Computed values

Task: estimate the PBEsol result for a neutral S interstitial in ZrSnS2Se2 (Cm) (24-atom cell, from the pure elements).
Answer: formation energy E_f 0.0 eV

Q: What does r2SCAN give for Re substituting for Ga in MnGaGe (P4/nmm) (1 in 8)?
A: The unit-cell parameter a is 4.032 Å, the c-axis lattice parameter is 5.854 Å, the doped-site bond distance d_avg, averaged over the 9 nearest neighbours is 2.641 Å and the volumetric strain based on volume per atom is -0.514 %.

Task: estimate the rVV10 result for Ta5Te2 (I4/mmm) (remark: without LO-TO splitting).
Answer: top zone-centre optical mode 173 cm^-1

Q: What does HISS give for a cobalt monogermanide(001) slab (Pnma, #62) (12.1 Å thick)?
A: The theoretical band gap Eg is 0.0 eV.
As measured, bulk CoGe (P213) has a band gap of 0 eV (metallic, no gap).

Q: What does vdW-DF-cx give for an AlBaZn₂(112̄0) slab (R3m, #160) (6.5 Å thick)?
A: The E_vac − EF is 2.7 eV.

Q: What does vdW-DF-C09 give for Sc3Si5 (P31m)?
A: The average DOS within approximately ±0.4 eV of the Fermi level is 0.366 states/eV per atom.

Q: What does PBEsol give for a neutral tantalum antisite on the hafnium site in C₃Hf₂Ta₂ (P1̄, #2) (35-atom simulation cell, with respect to the elemental phases) (remark: doubtful: it relaxed to a cell whose proportions differ from the given one's by over 8%)?
A: The formation energy E_f is 0.5 eV.

Task: estimate the AM05 result for the (100) surface of SrCa4Au2 (P21/m) (7.6 Å film) (remark: doubtful: it includes the strain energy of another functional's geometry).
Answer: surface energy per unit area 0.8 J m-2

Q: What does HSE06 give for the (111) surface of L12 CrPt3 (Pm-3m) (4.5 Å film) (remark: doubtful: it includes the strain energy of another functional's geometry)?
A: The surface energy per unit area is 1.7 J m-2.

Task: estimate the r2SCAN+D3(BJ)-ATM result for Si substituting for Mo in 3R-MoS2 (R3m) (1 in 12).
Answer: total spin moment per cell 2 μ_B and largest on-site spin moment 0.254 μ_B

Q: What does PBEsol give for AlMo₄W (P1̄, #2)?
A: The average DOS within approximately ±0.4 eV of the Fermi level is 0.582 states/eV per atom, the GH is 114.7 GPa, the Young's modulus (Voigt–Reuss–Hill average) is 298.0 GPa, the ν (Hill average) is 0.299, the vL (polycrystal) is 6.088 km/s and the polycrystalline shear wave velocity is 3.259 km/s.

Task: estimate the r2SCAN+SOC result for the (100) surface of InGa4AsSb4 (Imm2) (4.3 Å film) (remark: doubtful: it includes the strain energy of another functional's geometry).
Answer: surface energy per unit area 0.5 J m-2

Task: estimate the HSE06 result for CoFeNi₄Pt₄ (P4mm, #99).
Answer: magnetization M 1.1 μB/atom

Q: What does PBEsol give for AgAlCoTi (P4mm, #99)?
A: The theoretical band gap Eg is 0.0 eV.

Q: What does HSE06 give for a neutral S vacancy (site 1 of 3) in W3MoS3Te5 (P1) (24-atom cell)?
A: The theoretical widest gap in the density of states around EF is 0.622 eV and the theoretical HOMO-LUMO gap is 0.622 eV.

Q: What does PBEsol give for a neutral missing hafnium atom in ordered Hf₀.₅Ti₀.₅C (P4/nmm, #129) (32-atom simulation cell, with respect to the elemental phases)?
A: The formation energy E_f is 9.4 eV.